Calculated properties

formula	space group	functional	result	measured
C14 NbFe2	-	r2SCAN	formation energy 0.0 eV atom⁻¹	formation enthalpy -40.8 kJ/mol (C14 Laves (MgZn2 type), drop solution calorimetry)
RbTbSe2	R-3m	HSEsol	atomic volume 30 Å³/atom	volume 30.37 Å³/atom (153 K, diffraction)
Sr4V2O4(Se2O5)(SeO3)4	Fdd2	r2SCANh	theoretical smallest direct band-gap energy Eg,dir 3.88 eV	band gap 2.66 eV (powder, UV-vis diffuse reflectance)
ZnCr2O4	Fd-3m	r2SCAN0	theoretical Eg 6.1 eV	-
hcp Lu	-	PBE+D3	longitudinal velocity of sound 3.05 km s⁻¹; shear wave velocity 1.84 km s⁻¹; θ_Debye 200 K	longitudinal speed of sound 2.765 km/s (293 K), transverse speed of sound 1.574 km/s (293 K), Debye temperature 190 K (low-temperature limit)
CoPt3	Pm-3m	r2SCAN+D3	isotropic shear modulus 102 GPa; aggregate Young's modulus 271 GPa; isotropic Poisson ratio ν 0.323; elastic tensor component C11 355 GPa; elastic tensor component C12 204 GPa; elastic tensor component C13 204 GPa	C11 297 GPa (L12 ordered (Cu3Au type), single crystal, 300 K, inelastic neutron scattering)
CuN3	I4_1/a	r2SCAN0	theoretical smallest direct band-gap energy Eg,dir 3.73 eV	band gap 4.17 eV
tetragonal WB	-	PBE+D3	isotropic shear modulus 219 GPa; aggregate Young's modulus 546 GPa; isotropic Poisson ratio ν 0.248; elastic tensor component C11 590 GPa; elastic tensor component C12 246 GPa; elastic tensor component C13 241 GPa	WB (β, orthorhombic Bf CrB-type, Cmcm): Young's modulus 608 GPa